Computed values

- orthorhombic ordered GaAs0.25P0.75 (space group Amm2): DFT (LDA) volume per atom 21.7 Å³ per atom
- hexagonal intermetallic Ti2RuNiAl2 (space group P-6m2): OFR2 volume per atom 14.1 Å³ per atom
- MgYCu2 (space group Fm-3m): HISS volume per atom 18.7 Å³ per atom
- monoclinic As3AlN3Sb (space group Cm): DFT (r2SCAN) volume per atom 16.9 Å³ per atom
- tetragonal intermetallic MgTi2Zr (space group P4mm): LAK volume per atom 20.7 Å³ per atom
- V2AlC (space group R-3m): DFT-PBEsol volume per atom 11.9 Å³ per atom
- cubic intermetallic Nb6NiPt (space group Pm-3): hybrid DFT (HSE06) volume per atom 16.6 Å³ per atom
- rhombohedral bismuth sulphide (space group R-3c): PET-OMat-S+D3(BJ) (machine-learned potential) volume per atom 27.1 Å³ per atom [expt.: Bi2S3 (Pnma): volume 24.91 Å³/atom (diffraction)]
- tetragonal Rb2MnCl4Br2 (space group I4/mmm): BLYP volume per atom 30.6 Å³ per atom
- rhombohedral In4BAs4Sb (space group R3m), at 3 GPa: DFT-PBEsol volume per atom 25.2 Å³ per atom
- orthorhombic barium radium selenide BaRaSe2 (space group Pmmm), 3 + 3 superlattice: DFT (r2SCAN) volume per atom 38.4 Å³ per atom
- Ba2Pt2Zn (space group R-3m): DFT (r2SCAN) volume per atom 34.0 Å³ per atom
- orthorhombic intermetallic Nb5V (space group Cmmm): MACE-MPA-0 (machine-learned potential) volume per atom 17.5 Å³ per atom
- kotulskite (PdTe) (space group P63/mmc), +2.4% uniaxial strain along [1-100]: hybrid DFT (HSE06) volume per atom 21.4 Å³ per atom [expt.: unstrained PdTe (P63/mmc): volume 21.17 Å³/atom (diffraction)]
- Mg5TaO6 (space group C2/m): DFT (r2SCAN) (remark: doubtful: a missing or small moment may come from starting with too little spin, or none) volume per atom 9.9 Å³ per atom
- pyrite-type GeN2, +1.5% biaxial strain in the (001) plane: SevenNet-l3i5+D3(BJ) (machine-learned potential) volume per atom 9.0 Å³ per atom
- trigonal yttrium scandium aluminum nitride YScAlN3 (space group P3m1), +1.6% uniaxial strain along [1-100]: rev-vdW-DF2 volume per atom 11.5 Å³ per atom
- CdBePH (space group P3m1): DFT (r2SCAN) volume per atom 13.5 Å³ per atom
- orthorhombic titanium molybdenum aluminum nitride Ti2MoAlN2 (space group Imm2), at 12 GPa: HISS volume per atom 11.1 Å³ per atom
- CsBeBr3 (space group Cmc21): DFT (r2SCAN) volume per atom 33.8 Å³ per atom
- trigonal Ga5AlAs4N2 (space group P3m1): PET-OMAD-S (machine-learned potential) volume per atom 18.7 Å³ per atom
- cubic intermetallic Pt2CuZn (space group Fm-3m): BEEF-vdW volume per atom 14.4 Å³ per atom
- MgLuNO (space group P4/mmm): LAK volume per atom 12.2 Å³ per atom
- rhombohedral intermetallic BaZn2Sn (space group R-3m): SevenNet-0 (machine-learned potential) volume per atom 27.0 Å³ per atom